First-principles data

With r2SCAN+rVV10, we obtain for rock-salt SnTe (Fm-3m) an atomic volume of 31.7 Å3/atom. As measured, it has a volume of 31.11 Å³/atom (diffraction).
With r2SCAN+rVV10, we obtain for Mg3NiSb (Pnma) an atomic volume of 20.0 Å3/atom.
Calculations on tetragonal ZrKCs2SF5 (#107) with r2SCAN yield an atomic volume of 23.3 Å3/atom.
With PBEsol, we obtain for rhombohedral Al2CuNiCo2Zr2 (#160) an atomic volume of 13.9 Å3/atom.
Calculations on monoclinic GaPdAg3O4 (#11) (non-spin-polarized) with r2SCAN yield an atomic volume of 13.0 Å3/atom.
Calculations on orthorhombic HfScLaO5 (#62) with r2SCAN yield an atomic volume of 13.2 Å3/atom.
With r2SCAN, we obtain for cubic AgMn22B6 (#225) an atomic volume of 11.4 Å3/atom.
Calculations on orthorhombic Sn4CrTi2 (#66) with r2SCAN yield an atomic volume of 20.7 Å3/atom.
With r2SCAN+rVV10, we obtain for hexagonal Be3HgO4 (#190) an atomic volume of 9.8 Å3/atom.
With r2SCAN+rVV10, we obtain for triclinic ZrInAgTe4 (#1) an atomic volume of 32.3 Å3/atom.
With r2SCAN+U, we obtain for tetragonal Ni3ZnO4 (#123) an atomic volume of 9.3 Å3/atom.
With r2SCAN, we obtain for Mn2TiSe4 (Cmmm) an atomic volume of 21.7 Å3/atom.
With r2SCAN+rVV10, we obtain for orthorhombic AgInO5As (#62) (non-spin-polarized) an atomic volume of 13.5 Å3/atom.
Calculations on cubic Cr4CH3 (#221) with OFR2 yield an atomic volume of 7.3 Å3/atom.
Calculations on MnFeRuO6 (Pmn21) with r2SCAN+U yield an atomic volume of 10.1 Å3/atom.
Calculations on monoclinic Cu2Ge3O8 (#12) with r2SCAN+U yield an atomic volume of 10.3 Å3/atom.
With r2SCAN+rVV10, we obtain for triclinic V2SiSe5 (#2) an atomic volume of 24.4 Å3/atom.
With r2SCAN+U+rVV10, we obtain for MgSbO(PO4) (C2/c) an atomic volume of 11.9 Å3/atom.
Calculations on orthorhombic AlCr4LiC2 (#51) with r2SCAN yield an atomic volume of 11.6 Å3/atom.
With r2SCAN, we obtain for monoclinic lanthanum indate (#12) an atomic volume of 16.9 Å3/atom. Experiment gives LaInO3 (Pnma) a volume of 13.97 Å³/atom (295 K, diffraction).
Calculations on triclinic Cu2AgAsO4 (#1) with r2SCAN+rVV10 yield an atomic volume of 12.2 Å3/atom.
Calculations on cubic ZnNi2Co (#225) with r2SCAN yield an atomic volume of 11.3 Å3/atom.
With r2SCAN, we obtain for trigonal GaB (#147) an atomic volume of 13.2 Å3/atom.
Calculations on orthorhombic Ti5Pb9O28 (#65) with r2SCAN+U+rVV10 yield an atomic volume of 12.6 Å3/atom.
Calculations on Au2ZrOSe4 (P63/mmc) with r2SCAN+rVV10 yield an atomic volume of 19.4 Å3/atom.
Calculations on YPtGe (Imm2) with r2SCAN yield an atomic volume of 19.5 Å3/atom.
Calculations on orthorhombic CoMn2Si3 (#62) with r2SCAN yield an atomic volume of 12.5 Å3/atom.
Calculations on monoclinic MoZr3N5 (#12) with r2SCAN yield an atomic volume of 11.7 Å3/atom.
With r2SCAN, we obtain for tetragonal HfTe (#129) an atomic volume of 25.8 Å3/atom.
Calculations on triclinic Ni3SrB3 (#2) with r2SCAN yield an atomic volume of 13.0 Å3/atom.
Calculations on cubic titanium monohydride (#216) with r2SCAN+rVV10 yield an atomic volume of 10.0 Å3/atom.
Calculations on Al2TiTe5 (C2/m) with r2SCAN+rVV10 yield an atomic volume of 30.4 Å3/atom.